{"compound": "Sr2Sn2AsP", "space_group": "P4mm, no. 99", "method": "PBEsol + SOC", "λe-ph": 0.48, "Σλ_ν/λ for the three lowest phonon branches (ν = 1–3) [%]": 42, "superconducting transition temperature [K]": 0.56, "anisotropic superconducting transition temperature [K]": 0.76, "McMillan superconducting critical temperature [K]": 0.64, "Allen-Dynes superconducting critical temperature [K]": 0.65}
{"compound": "Mo5As4", "space_group": "I4/m, no. 87", "method": "r²SCAN", "λe-ph": 0.43, "Σλ_ν/λ for the three lowest phonon branches (ν = 1–3) [%]": 24, "superconducting transition temperature [K]": 0.59, "anisotropic superconducting transition temperature [K]": 0.99, "McMillan superconducting critical temperature [K]": 0.67, "Allen-Dynes superconducting critical temperature [K]": 0.68}
{"compound": "YNi3Ga2", "space_group": "P6/mmm, no. 191", "method": "r²SCAN", "λe-ph": 0.30, "Σλ_ν/λ for the three lowest phonon branches (ν = 1–3) [%]": 14, "superconducting transition temperature [K]": 0.00, "anisotropic superconducting transition temperature [K]": 0.00, "phonon-enhanced Sommerfeld coefficient [mJ/(K² mol of formula units)]": 8.5, "spin-summed Fermi-level DOS [per eV per atom]": 0.46}
{"compound": "Ta2Co", "space_group": "I4/mcm, no. 140", "method": "PBEsol + SOC", "λe-ph": 0.48, "Σλ_ν/λ for the three lowest phonon branches (ν = 1–3) [%]": 29, "superconducting transition temperature [K]": 0.89, "anisotropic superconducting transition temperature [K]": 1.0, "McMillan superconducting critical temperature [K]": 1.0, "Allen-Dynes superconducting critical temperature [K]": 1.0, "experimental value": "superconducting temperature = 0.82 K (C16)"}
{"compound": "MnPd4Au3", "space_group": "I4/mmm, no. 139", "method": "GGA-PBEsol", "minority-spin electron-phonon coupling constant λ": 0.14, "spin-resolved λtr for the minority channel": 0.14}
{"compound": "Hf6CoBi2", "space_group": "P-62m, no. 189", "method": "r²SCAN", "λe-ph": 0.56, "Σλ_ν/λ for the three lowest phonon branches (ν = 1–3) [%]": 46, "superconducting transition temperature [K]": 1.1, "anisotropic superconducting transition temperature [K]": 1.2, "McMillan superconducting critical temperature [K]": 1.3, "Allen-Dynes superconducting critical temperature [K]": 1.3}
{"compound": "Sn5Te6", "space_group": "R-3m, no. 166", "method": "PBEsol + SOC", "λe-ph": 0.49, "Σλ_ν/λ for the three lowest phonon branches (ν = 1–3) [%]": 20, "superconducting transition temperature [K]": 0.47, "anisotropic superconducting transition temperature [K]": 0.48, "McMillan superconducting critical temperature [K]": 0.57, "Allen-Dynes superconducting critical temperature [K]": 0.58}
{"compound": "AuCu3-type ScPd3", "method": "r²SCAN", "λe-ph": 0.25, "Σλ_ν/λ for the three lowest phonon branches (ν = 1–3) [%]": 47, "superconducting transition temperature [K]": 0.00, "anisotropic superconducting transition temperature [K]": 0.00, "phonon-enhanced Sommerfeld coefficient [mJ/(K² mol of formula units)]": 7.3, "spin-summed Fermi-level DOS [per eV per atom]": 0.62}
{"compound": "SrRhGa4", "space_group": "Pmma, no. 51", "method": "r²SCAN", "λe-ph": 0.45, "Σλ_ν/λ for the three lowest phonon branches (ν = 1–3) [%]": 19, "superconducting transition temperature [K]": 0.44, "anisotropic superconducting transition temperature [K]": 0.48, "McMillan superconducting critical temperature [K]": 0.52, "Allen-Dynes superconducting critical temperature [K]": 0.53}
{"compound": "LaPdAg2", "space_group": "Cmcm, no. 63", "method": "r²SCAN", "λe-ph": 0.29, "Σλ_ν/λ for the three lowest phonon branches (ν = 1–3) [%]": 32, "superconducting transition temperature [K]": 0.00, "anisotropic superconducting transition temperature [K]": 0.00, "phonon-enhanced Sommerfeld coefficient [mJ/(K² mol of formula units)]": 4.7, "spin-summed Fermi-level DOS [per eV per atom]": 0.39}
{"compound": "MnNi4", "space_group": "Immm, no. 71", "method": "GGA-PBEsol", "minority-spin electron-phonon coupling constant λ": 0.35, "spin-resolved λtr for the minority channel": 0.41}
{"compound": "NbSiAs", "space_group": "P4/nmm, no. 129", "method": "r²SCAN", "λe-ph": 0.16, "Σλ_ν/λ for the three lowest phonon branches (ν = 1–3) [%]": 26, "superconducting transition temperature [K]": 0.00, "anisotropic superconducting transition temperature [K]": 0.00, "phonon-enhanced Sommerfeld coefficient [mJ/(K² mol of formula units)]": 1.2, "spin-summed Fermi-level DOS [per eV per atom]": 0.15, "experimental value": "superconducting temperature = 8.2 K"}